Crystal  Space group  Method  Result  experiment
NaLiPr2Te4  P2/m  r²SCAN+rVV10  energy separation ΔE to the next valence band 0.00 eV  -
La$_2$IrPt$_3$Al$_4$  P-4m2, No. 115  DFT-r2SCAN  C$_{11}$ 170 GPa; C$_{12}$ 122 GPa; C$_{13}$ 104 GPa; C$_{33}$ 172 GPa; C$_{44}$ 51.7 GPa; C$_{66}$ 34.4 GPa  -
CdSnSbP  Cc  DFT-HSE06  calculated E$_g$^dir 0.59 eV; bandgap calculated with spin–orbit coupling (SOC) 0.51 eV; calculated smallest same-k valence-to-conduction gap with SOC 0.51 eV  -
Ba$_2$PdAu$_4$Ge$_3$  P-4m2, No. 115  DFT-r2SCAN  perceptual lightness L* 78; CIELAB a* -4; b* 0.00; C*$_{ab}$ 4  -
Cs$_2$CN$_2$  Immm, No. 71  r²SCAN+rVV10 shifted to the HSE06 gap  long-wavelength index of refraction 1.71; high-frequency dielectric constant ε$_∞$ 2.92; index of refraction at 589 nm 1.75; Δn(λ → ∞) 0.291; birefringence at a wavelength of 589 nm 0.328; Abbe's number 26  -
Y3Mg3Pt2Al  P-62m  DFT-r2SCAN  bandgap calculated with spin–orbit coupling (SOC) 0.00 eV  -
Mg$_6$PdSn  P4/mmm, No. 123  DFT-r2SCAN  occupation n_4d per Pd atom 9.7; centroid of the occupied Pd 4d PDOS (E$_F$ = 0) -3.16 eV; occupation n_5s per Sn atom 1.8; centroid of the occupied Sn 5s PDOS (E$_F$ = 0) -7.53 eV; occupation n_5p per Sn atom 4.2; centroid of the occupied Sn 5p PDOS (E$_F$ = 0) -2.77 eV  -
Ce$_3$N$_4$  R-3m, No. 166  r²SCAN shifted to the HSE06 gap  n$_{⊥c}$ (λ = 589 nm) 3.82; refractive index at 589 nm for light polarized along c 3.68  -
C14 FeBe2  P63/mmc  DFT-r2SCAN  occupation n_3d per Fe atom 6.7; centroid of the occupied Fe 3d PDOS (E$_F$ = 0) -2.52 eV  -
C10H24Mn2O14  P-1  r²SCAN+rVV10 shifted to the HSE06 gap  direct optical absorption onset E$_{onset}$ at 1 μm⁻¹ 5.24 eV; calculated onset energy in excess of the band gap E$_g$ 0.03 eV; direct optical absorption onset E$_{onset}$ at 10 μm⁻¹ 5.86 eV; absorption coefficient at 589 nm from direct transitions 0.00 per μm; ideal solar cell efficiency for a 0.5 μm thick absorber with direct absorption only 0.0 %  -
Ba$_2$RhBiN  P4/mmm, No. 123  r²SCAN+rVV10  interband ε$_2$ at 3 eV 9.3; interband ε$_2$ at 5 eV 6.2  -
NaSrInBr$_6$  P-31c, No. 163  r²SCAN+rVV10  d$_{NN}$(In–Br) 2.70 angstrom; d$_{NN}$(Na–Br) 2.98 angstrom; d$_{NN}$(Sr–Br) 3.03 angstrom  -
RbNa$_2$Np$_3$S$_8$  Cm, No. 8  DFT-HSE06  calculated E$_{gap}$ 1.33 eV  -
RhNb$_3$Se$_6$  P6$_3$22, No. 182  DFT-r2SCAN  calculated E$_{gap}$ 0.00 eV  -
LaMg$_3$Pd$_2$  P6/mmm, No. 191  DFT-r2SCAN  width of the energy range where the principal components of Re ε differ in sign 0.00 eV; average interband dielectric loss factor ε″ over the 800–2500 nm band 41  -
Sr$_3$ScAl$_2$O$_8$  C2/c, No. 15  DFT-r2SCAN  m$_e$* (8° from [001]) 2.2 m_0; electron effective mass m$_e$* along the b direction 4.7 m_0; electron effective mass m* along a direction tilted 8° from the reciprocal axis a* 10 m_0  -
rock-salt ThGe  -  DFT-r2SCAN  small-sphere absorption in water over the 400–700 nm range 14 μm²/μm³; small-sphere absorption in water over the 700–1350 nm range 6.3 μm²/μm³  -
SrRhPdBi$_2$  P2$_1$/m, No. 11  r²SCAN+rVV10  occupation n_6p per Bi atom 3.5; centroid of the occupied Bi 6p PDOS (E$_F$ = 0) -3.21 eV  -
PdAu$_6$In$_2$  C2/m, No. 12  DFT-r2SCAN  N(E$_F$) with SOC 0.29 per eV per atom  -
Ni3CuAl4  P4/mmm  DFT-r2SCAN  reflectance at a wavelength of 450 nm 54 %; reflectance at a wavelength of 550 nm 53 %; reflectance at a wavelength of 633 nm 41 %; reflectance at a wavelength of 650 nm 38 %  -
Sr2InRhO5  Cmc21  DFT-r2SCAN  formation enthalpy -2.09 eV atom⁻¹  -
SrRuO$_3$  C222$_1$, No. 20  DFT-r2SCAN  intraband plasma frequency 1.65 eV; rms electron group velocity at E$_F$ 2.01 ×10⁵ m/s; λ × ρ$_0$ 38.2 ×10⁻¹⁶ Ω m²; smallest intraband plasma frequency 1.22 eV; largest principal plasma frequency 1.91 eV; product of resistivity and electron mean free path along the most favourable axis 28.6 ×10⁻¹⁶ Ω m²  SrRuO3 (Pnma): plasma energy = 3.41 eV (film, Drude-Lorentz fit to ellipsometry)
Sc3AlN2  P63/mmc  DFT-r2SCAN  C$_{11}$ 279 GPa; C$_{12}$ 73.6 GPa; C$_{13}$ 56.0 GPa; C$_{33}$ 276 GPa; C$_{44}$ 92.4 GPa  -
anti-B-sesquioxide-type Mg$_3$N$_2$  -  DFT-r2SCAN  occupation n_2p per N atom 5.0; mean energy of the filled nitrogen 2p states measured from the valence band edge -1.77 eV  -